IrSb (space group P63/mmc)
functional: LDA
volume: 19.3 Å³ per atom

černýite (copper cadmium tin sulfide), +1.2% uniaxial strain along [001]
functional: HSE06
volume: 21.6 Å³ per atom

half-Heusler HfPtGe, +0.8% biaxial strain in the (111) plane
functional: r2SCAN
volume: 19.4 Å³ per atom

LaSi$_{2}$Sb (space group P4/mmm)
functional: r2SCAN
volume: 22.8 Å³ per atom

Tl$_{4}$SbBi$_{3}$ (space group P$\bar{4}$3m)
functional: AM05
volume: 40.6 Å³ per atom

Al4BNSb4 (space group R3m)
functional: PBEsol
volume: 22.6 Å³ per atom

AgCuAl$_{2}$O$_{4}$ (space group P$\bar{6}$m2), -1.2% biaxial strain in the (0001) plane
functional: r2SCAN
volume: 10.2 Å³ per atom

Sc2InY2N5 (space group C2/m)
functional: PBEsol
volume: 12.7 Å³ per atom

Al4BSb5 (space group R3m)
functional: r2SCAN
volume: 27.3 Å³ per atom

Ba$_{2}$Cu$_{2}$CoO$_{2}$Se$_{2}$ (space group I4/mmm)
functional: PBEsol
volume: 17.5 Å³ per atom

Sr2BiBr2 (space group I4/mmm)
functional: r2SCAN
volume: 36.5 Å³ per atom

TaNb$_{4}$N$_{5}$ (space group Amm2)
functional: r2SCAN
volume: 10.8 Å³ per atom

NaIrTe$_{2}$ (space group P$\bar{3}$m1)
functional: r2SCAN
volume: 25.1 Å³ per atom

Mg$_{2}$TeSe (space group P4/mmm)
functional: r2SCAN
volume: 23.5 Å³ per atom

ScAlN$_{2}$ (space group P$\bar{4}$m2)
functional: SCAN
volume: 12.3 Å³ per atom

MgPt6Sn (space group P4/mmm)
functional: OFR2
volume: 15.5 Å³ per atom

cubic rhenium trioxide (space group Pm$\bar{3}$m), +1% uniaxial strain along [111]
functional: r2SCAN+D3(BJ)-ATM
volume: 13.1 Å³ per atom
lab value: unstrained ReO3 (Pm-3m): volume 13.02 Å³/atom (diffraction)

Zr$_{2}$CoNi (space group P2$_{1}$/m), at 12 GPa
functional: EAM (force field)
remark: doubtful: it relaxed to a cell whose proportions differ from the given one's by over 8%
volume: 14.8 Å³ per atom

Mg$_{2}$Y (space group Fd$\bar{3}$m)
functional: rev-vdW-DF2+U
volume: 25.5 Å³ per atom
lab value: Mg2Y (P63/mmc): volume 25.47 Å³/atom (diffraction)

α-cristobalite silica (space group P4$_{1}$2$_{1}$2), -0.5% biaxial strain in the (001) plane
functional: Tersoff (force field)
volume: 15.2 Å³ per atom
lab value: unstrained SiO2 (P41212): volume 14.36 Å³/atom (301 K, diffraction)

Al₄GaInN₃P₃ (space group Cm)
functional: r2SCAN
volume: 15.8 Å³ per atom

D019 Ni$_{3}$Sn, -1.2% uniaxial strain along [1-100]
functional: MACE-MPA-0 (machine-learned potential)
volume: 12.9 Å³ per atom
lab value: unstrained Ni3Sn (P63/mmc): volume 12.89 Å³/atom (diffraction)

Sr$_{2}$RhZn (space group R3m)
functional: r2SCAN+rVV10+SOC
volume: 31.9 Å³ per atom

hexagonal Laves phase Be$_{2}$V
functional: r2SCAN
volume: 9.6 Å³ per atom